Simulation summary

- Ba2YCu3O7 (yttrium barium copper oxide) in Pmmm: PBEsol crystal density 6.58 g/cm3, DOS at E_F 0.28 per eV per atom; vs lab value: density = 6.4 g/cm³ (single crystal)
- BaPbW2O8 in P2: r2SCAN V/N 15.9 Å³/atom
- AcPt2 in P6/mmm, wavelength: 633, thickness: 10: PBE chroma C* 3, solar absorptance α_s (flat surface) 50 %, luminous transmittance T_lum at a film thickness of 10 nm 18 %, width of the photon-energy interval showing hyperbolic behaviour 0.00 eV
- Ga2SnI4 in C2/m: r²SCAN+rVV10 formation energy -0.36 eV/atom
- LiCoO2 in Fd-3m: r²SCAN+U V/N 7.9 Å³/atom; vs lab value: LiCoO2 (R-3m): volume = 8.04 Å³/atom (298 K, diffraction)
- Sc2RhH2 in I4/mmm: r²SCAN+rVV10 crystal density 5.44 g/cm3, energy relative to competing phases 54 meV/atom, cohesive energy 4.62 eV/atom, DOS at E_F 0.24 per eV per atom
- LiTlHgTe2 in I-4m2: r²SCAN+rVV10 lowest optical phonon frequency 22 1/cm, highest optical phonon frequency for q → 0 including the nonanalytic term 279 1/cm, frequency of Tl vibrating in phase with its periodic images 30 1/cm
- La3Ni2B2N3 in I4/mmm: r2SCAN crystal density 7.06 g/cm3, energy relative to competing phases 14 meV/atom, cohesive energy 5.93 eV/atom, DOS at E_F 0.35 per eV per atom; vs lab value: density = 6.942 g/cm³ (tetragonal, calculated from X-ray cell)
- ordered K1.5Na0.5S2O3 in P-3m1: HSE06 (remark: without LO-TO splitting) highest Γ-point phonon frequency 1160 1/cm
- CaIn2Sn in I4/mmm: r²SCAN, for the best-conducting or the mean polarisation lowest plasmon energy (best-conducting or mean polarization) 11.96 eV
- V2O5 (vanadium pentoxide) in Pnma: r²SCAN, of the electrons alone, at long wavelengths Δn 0.422, n 2.205; vs lab value: V2O5 (Pmmn): refractive index = 2.42
- Rb2GeS2 in P21/m: r²SCAN+rVV10 crystal density 3.41 g/cm3, cohesive energy 3.45 eV/atom, DOS at E_F 0.057 per eV per atom
- Rb2LiInI6 in Fm-3m: r²SCAN+rVV10 net magnetization 0.00 μB per atom
- K2GaAs2 in Pnma, temperature: 300: r²SCAN+rVV10 mean κ_lat at 300 K with no phonon–isotope scattering (r2SCAN phonon BTE) 0.61 W/(m·K), 4ph scattering rate Γ_4ph normalised by the total rate for heat-carrying modes at 300 K (BTE with r2SCAN force constants) 9 %, phonon mean free path at 50% cumulative lattice thermal conductivity at 300 K (BTE, r2SCAN) 11.6 nm
- InSb2Te in R-3m: r2SCAN −ε_1/ε_2 at 350 nm 0.09, optical reflectance for 350 nm light 54 %, T_vis (daylight, 10 nm thick film) 29 %, variation of reflectance R with polarisation at 350 nm 6 points
- ZrNSe in P-3m1: r2SCAN net magnetization 0.00 μB per atom
- PtO2 (platinum dioxide) in C2/m: r2SCAN calculated electronic band gap 1.30 eV; vs lab value: PtO2 (P-3m1): band gap = 1.8 eV (nanostructure, quoted from Jin et al.)
- NaGe2N3 in Cmc21: r2SCAN (remark: without LO-TO splitting) highest Γ-point phonon frequency 922 1/cm
- NbO2Br (niobium dioxide bromide) in Ama2: vdW-DF-cx net magnetization 0.00 μB per atom
- LiInSe2 in Pna21: r2SCAN static dielectric constant κ 8.1; vs lab value: static permittivity = 8.5 (orthorhombic)
- Y2CoTe6 in Amm2: r²SCAN+rVV10 width of the photon-energy interval showing hyperbolic behaviour 1.04 eV, chroma C* 8, L* 68, CIE a* 7, CIE 1976 colour parameter b* -3, lowest principal plasma energy 0.29 eV
- VO (vanadium monoxide) in Pmmn: a learned potential, Reuss's bound at 300 K, on a structure that the potential relaxed and DFT didn't Reuss-averaged bulk modulus B_R at 300 K (ML potential) 172.9 GPa
- α-calcium pentafluoroaluminate in C2/c: r²SCAN+rVV10 (remark: without LO-TO splitting) highest Γ-point phonon frequency 705 1/cm
- CaAu in Cmcm: r2SCAN width of the photon-energy interval showing hyperbolic behaviour 0.00 eV, chroma C* 15, L* 73, CIE a* 14, CIE 1976 colour parameter b* 6, lowest principal plasma energy 4.07 eV
- NiPtBe2 in Fm-3m: phonons alone in PBEsol, at 300 K electron mean free path λ (300 K) 21.9 nm
- ordered Mg0.4Hg0.4Cd0.2Pd in P4/mmm: r2SCAN net magnetization 0.00 μB per atom
- LiSbS2 in Fdd2: rev-vdW-DF2 formation energy -0.74 eV/atom
- BiSbO4 (bismuth antimonate) in P2/c: r2SCAN V/N 13.6 Å³/atom; vs lab value: BiSbO4 (C2/c): volume = 12.86 Å³/atom (293 K, diffraction)
- NaTc3O9 in P-3m1: PBEsol formation energy -1.55 eV/atom
- Na2O2 in P-62m: r²SCAN+rVV10 (remark: without LO-TO splitting) highest Γ-point phonon frequency 866 1/cm; vs lab value: highest zone-centre phonon = 793 cm⁻¹ (powder, Raman spectroscopy)
- Pb3(AsO4)2 in R-3m: HSE06 calculated electronic band gap 4.32 eV
- LaBi3 in Pm-3m: linear response in PBEsol, with spin-orbit coupling λ_ep including spin-orbit effects 1.14